{"formula": "C12H20CoN2O12", "sg": "C2/m", "case": "pressurized to 0.5 GPa", "observed": "C12H20CoN2O12 (C2/m) at ambient pressure: volume 9.18 Å³/atom (293 K, diffraction)", "xc": "rVV10", "volume per atom [Å³/atom]": 9}
{"formula": "NiMn4Ta5", "sg": "P4/mmm", "case": "pressurized to 4 GPa", "xc": "PET-OMat-S (machine-learned potential)", "volume per atom [Å³/atom]": 14}
{"formula": "Bi4Pb3", "sg": "P-43m", "case": "pressurized to 2 GPa", "xc": "optB88-vdW", "volume per atom [Å³/atom]": 38}
{"formula": "SnAg4", "sg": "C2/m", "case": "+3.6% equibiaxial strain in (100)", "xc": "HSE06 hybrid DFT", "volume per atom [Å³/atom]": 19}
{"formula": "CsCl-type ZrCu", "case": "+3% axial strain in the [111] direction", "xc": "MEAM (force field)", "volume per atom [Å³/atom]": 18}
{"formula": "ZnMg3Ba4", "sg": "P4/mmm", "xc": "PET-OMAD-S (machine-learned potential)", "volume per atom [Å³/atom]": 37}
{"formula": "Mn2Na2NiO6", "sg": "R3", "xc": "PET-OMat-S+D3(BJ) (machine-learned potential)", "volume per atom [Å³/atom]": 11}
{"formula": "La3AsS3", "sg": "P21/m", "case": "+0.8% axial strain in the [001] direction", "xc": "DFT (PBEsol)", "volume per atom [Å³/atom]": 28}